Simulation summary

| crystal | symmetry | system | theory | remark | result | observed |
|---|---|---|---|---|---|---|
| cubic Ba1 La1 O6 Ru1 Sr1 | F-43m | - | MACE-MPA-0 (machine-learned potential) | not the ground state; without LO-TO splitting | highest optical phonon frequency at Γ 753 cm^-1 | - |
| rhombohedral Al1 Li1 O6 Pb2 | R3 | - | r²SCAN | doubtful | direction-averaged hole mass mh (harmonic mean) 3.032 m0 | - |
| Cs2InCl5 | P4/mmm | - | HSE06 | - | heat of formation -1.73 eV/atom | - |
| tetragonal Al1 Ba1 In1 O4 | I4mm | - | r²SCAN | - | heat of formation -2.52 eV/atom | - |
| rhombohedral C3 N2 Sc6 | R-3m | - | HSE06 | - | heat of formation -0.93 eV/atom | - |
| tetragonal La1 Nd2 O1 Sn1 | P4/mmm | - | GGA-PBEsol | doubtful: the cells may be in different spin or electronic states, so their differences needn't come from the stated change | density of states within about 0.2 eV of the Fermi energy 3.394 states/eV per atom; spin polarisation near the Fermi level 87.82 %; highest spin moment of any atom 3.283 μ_B | - |
| tetragonal As2 Co2 Y1 | I4/mmm | - | PET-OMat-S (machine-learned potential) | without LO-TO splitting | highest optical phonon frequency at Γ 277 cm^-1 | - |
| orthorhombic La2 Li1 Mg1 Ru2 Si4 | C222 | - | GGA-PBEsol | - | mean atomic volume 17.9 Å3/atom | - |
| monoclinic As1 Pb1 | C2/m | -1.5% uniaxial strain along [001] | r2SCAN+rVV10 | - | longest As–X distance (X = first-shell neighbor) 2.428 angstrom; mean transverse normal strain 0.370 % | - |
| monoclinic La2 Ni1 O6 Zn1 | C2/m | - | GGA-PBEsol | - | mean atomic volume 11.3 Å3/atom | - |
| rhombohedral ordered GaP0.75As0.25 | R3m | - | PET-OMat-S+D3(BJ) (machine-learned potential) | - | heat of formation -0.37 eV/atom | - |
| orthorhombic Pd3 Ti1 | Pmmn | - | PET-OMat-S (machine-learned potential) | - | mean atomic volume 15.2 Å3/atom | Pd3 Ti1 (Pm-3m): volume = 13.94 Å³/atom (diffraction) |
| La2Hf2O7 | P21 | - | r²SCAN | without LO-TO splitting | highest optical phonon frequency at Γ 781 cm^-1 | La2Hf2O7 (pyrochlore, Fd-3m): highest zone-centre phonon = 755 cm⁻¹ (powder, highest Raman-active mode, F2g, Raman spectroscopy) |
| tetragonal ordered Ga0.8Al0.2P | I-4m2 | - | r²SCAN | - | density ρ 3.772 g/cm3; ⟨dNN⟩ 2.361 angstrom; a 3.858 angstrom; lattice parameter c 27.26 angstrom; average distance from the Ga site to its 4 nearest neighbors 2.361 angstrom | - |
| cubic Hg3 S4 Sn1 | P-43m | - | MACE-MPA-0 (machine-learned potential) | - | second-order elastic constant C11 45.14 GPa; second-order elastic constant C12 34.98 GPa; second-order elastic constant C44 -7.00 GPa | - |
| trigonal Pb6 S1 Se4 Te1 | P3m1 | -1.2% biaxial strain in the (0001) plane | N12 | - | ΔE vs. the undeformed cell 2.081 meV per atom; ⟨σ∥⟩ (tension positive) -0.871 GPa | - |